First-principles data

[PBE] rhombohedral SnCoO3 (#161) (remark: not the ground state): maximum local spin moment = 2.586 μB
[PBE] 3C-SiC (F-43m), (110) surface, 9.2 Å film, hydrogen-capped: electron affinity χ = 2.85 eV
[PBEsol] orthorhombic V2TiTaSi8 (#21): mean atomic volume = 13.3 Å3/atom
[PBEsol] Heusler SnCo2Zr(110) surface (#225), thickness t = 8.8 Å: total magnetic moment per atom = 0.20 μB per atom
[HSE06@PBE] HfZrO4 (P-4m2), neutral Hf vacancy, 24-atom cell: computed largest Eg near the Fermi energy = 3.210 eV, computed E_LUMO − E_HOMO = 1.434 eV, total spin moment ms of the cell = 4 μB, maximum local spin moment = 0.409 μB
[PBE+U] orthorhombic ordered Hf0.5Ti0.5O2 (#18), point defect Vac_Hf^{0}, 24 atoms per supercell: total spin moment ms of the cell = 4 μB, maximum local spin moment = 0.632 μB
[WC] CrB-type TaB(001) surface, thickness t = 7.9 Å (remark: doubtful: it includes the strain energy of another functional's geometry): surface energy = 3.75 J/m²
[PBE] trigonal Ti2HfN3(10-10) surface (#164), thickness t = 5.4 Å: average nearest-neighbor distance ⟨dNN⟩ = 1.959 Å, geometric slab thickness excluding atomic radii = 4.179 Å, minimum distance between any two atoms = 1.920 Å
[optB88-vdW] cubic HgPt3 (#221): electronic DOS in a window of about ±0.2 eV centered on the Fermi energy = 1.006 states/eV per atom, Fermi-surface average of vF = 3.827 10⁵ m/s
[LDA] Ge5Si2C (P3m1), neutral C-on-Si antisite (next to 4 Ge), under -0.5% of biaxial strain in the (0001) plane (on the ordered crystal's own axes), 32-atom cell, from the pure elements: E_form = 1.84 eV
[PBEsol] hexagonal CoTiSi (#189), point defect As_Si (next to 3 Co and 6 Ti), x_As = 11.1%: electronic DOS in a window of about ±0.4 eV centered on the Fermi energy = 0.766 states/eV per atom
[TPSS] PtK2C2, (11-20) slab, ca. 10 Å thick, in the ordered crystal's own setting: electron affinity χ = 1.48 eV
[PET-MAD-S 1.6 (machine-learned potential)] monoclinic Al4Cu3 (#12): mean atomic volume = 13.6 Å3/atom
[HSE06@PBE] YAgSe2 (P3m1), (11-20) surface, 8.3 Å film: computed energy band gap = 2.75 eV
[PBE] layered CoLiO2, point defect Pb_Li, +2% equibiaxial strain parallel to (0001), Pb doping level 6.25%: cell length a = 2.905 Å, c lattice constant = 14.38 Å, average distance from the dopant site to its 6 nearest neighbors = 2.306 Å, volume change per atom = 3.714 %
[PET-MAD-S 1.6+D3(BJ) (machine-learned potential)] monoclinic Bi2Sb4Se6Te3 (#12), 2D sheet, 1L: enthalpy of formation = -0.20 eV/atom
[PBE] tetragonal SnZrSr2O6 (#87), point defect Zr_Sr^{0}, 30-atom cell, chemical potentials of the pure elements: E_form = 4.35 eV
[PBEsol] cementite-type Pd3P(010) surface, thickness t = 3.7 Å: average nearest-neighbor distance ⟨dNN⟩ = 2.287 Å, geometric slab thickness excluding atomic radii = 2.670 Å, minimum distance between any two atoms = 2.264 Å
[PBEsol] In2HgS4 thiospinel: cell length a = 10.87 Å, density = 5.769 g/cc, average nearest-neighbor distance ⟨dNN⟩ = 2.561 Å, average nearest-neighbor distance around Hg (CN = 4) = 2.539 Å [lab value: a = 10.812 Å (spinel), density = 5.79 g/cm³ (spinel, directly measured density)]
[SevenNet-0 (machine-learned potential)] TiVSi4 (F222), (110) surface, 4.0 Å film: surface energy = 1.55 J/m²
[MACE-MPA-0 (machine-learned potential)] HfTiN2 (Pmmn): enthalpy of formation = -1.74 eV/atom
[PBE] Rh (Fm-3m), (111) surface, 11.1 Å film: computed energy band gap = 0.00 eV [lab value: bulk Rh (Fm-3m): band gap = 0 eV (a metal, no gap)]
[HSE06@PBE] trigonal ordered In0.25Ga0.75Te0.25Se0.75 (#156): computed largest Eg near the Fermi energy = 0.813 eV, computed E_LUMO − E_HOMO = 0.813 eV
[PBE0@PBE] hexagonal La2O2S(11-20) surface, thickness t = 10.2 Å: computed lowest direct band-gap energy E_dir = 4.536 eV
[r2SCAN] orthorhombic PdPtSi2 (#26): mean atomic volume = 15.0 Å3/atom
[PBEsol] FeSi-type RuGe, point defect As_Ge, 1 in every 16 substituted: computed E_LUMO − E_HOMO = 0.000 eV
[PBE+D3(BJ)] trigonal SnTiS4 (#156), point defect Bi_Sn, 1 in every 4 substituted: cell length a = 3.564 Å, c lattice constant = 11.45 Å, average distance from the dopant site to its 6 nearest neighbors = 2.667 Å, volume change per atom = 1.579 %
[PBE+D3(BJ)] monoclinic SnTa2Se6 (#12): cell length a = 12.06 Å, unit-cell parameter b = 3.326 Å, c lattice constant = 10.74 Å, density = 7.731 g/cc, average nearest-neighbor distance ⟨dNN⟩ = 2.636 Å, conventional unit-cell parameter β = 108.0 degrees
[AM05] orthorhombic PtGe2 (#58): electronic DOS in a window of about ±0.2 eV centered on the Fermi energy = 0.350 states/eV per atom
[PBEsol] monoclinic Cu2SrN2 (#10): cell length a = 4.050 Å, unit-cell parameter b = 3.301 Å, c lattice constant = 5.379 Å, density = 5.930 g/cc, average nearest-neighbor distance ⟨dNN⟩ = 2.026 Å, conventional unit-cell parameter β = 109.1 degrees
[LDA] rhombohedral Bi2MnTe4 (#166), 2D sheet, 1L: electron affinity χ = 4.21 eV
[PBEsol] orthorhombic B3As2N (#36): hole conductivity effective mass (directional harmonic mean) = 0.413 m₀, G_VRH = 169.8 GPa, Young's modulus E in the Hill approximation = 391.0 GPa, highest Γ-point phonon frequency of the simulation cell = 921.9 cm-1, mixing enthalpy with respect to P63mc BAs and P63mc BN = 321.1 meV per atom, Poisson's ratio (Voigt–Reuss–Hill average) = 0.151